Simulation summary

According to DFT-PBEsol, K3AgO2 in Ibam has a cell volume per atom of 20.1 Å³/atom. In experiments on K3AgO2 (P212121), the volume is 21.24 Å³/atom (diffraction).
According to PBE0, KGeO6I in P312 has a cell volume per atom of 14.7 Å³/atom.
According to r²SCAN+D3(BJ), Nb₂Ru in P3̄m1 (P = 2 GPa) has a cell volume per atom of 16.0 Å³/atom.
At the optPBE-vdW level, MgZn₅S₄Se₂ in P3m1 shows a cell volume per atom of 22.0 Å³/atom.
At the r²SCAN+SOC level, TiNbSi₂As₂ in P4mm shows a cell volume per atom of 15.9 Å³/atom.
According to DFT-r2SCAN, BaZrO₃ in R3̄c (remark: doubtful) has a cell volume per atom of 14.9 Å³/atom. Experiment gives BaZrO3 (Pm-3m) a volume of 14.73 Å³/atom (diffraction).
According to SG4, Ti₂ZrVGe₂ in P4̄m2 has a cell volume per atom of 16.4 Å³/atom.
At the DFT-r2SCAN level, Pd₂CuSn₂ in C2/m shows a cell volume per atom of 18.4 Å³/atom.
At the DFT-r2SCAN level, Sr₂BiSbO₆ in R3̄ shows a cell volume per atom of 14.8 Å³/atom.
At the DFT-PBEsol level, Li₂ZnSiS₄ in I4̄2m shows a cell volume per atom of 18.8 Å³/atom.
According to HSEsol, Ga₃AlSb₄ in Amm2 (+2.4% uniaxial strain parallel to [001]) has a cell volume per atom of 28.5 Å³/atom.
According to DFT-r2SCAN, Cd₅Se₃Te₂ in R3m (+1.5% uniaxial strain parallel to [0001]) has a cell volume per atom of 31.5 Å³/atom.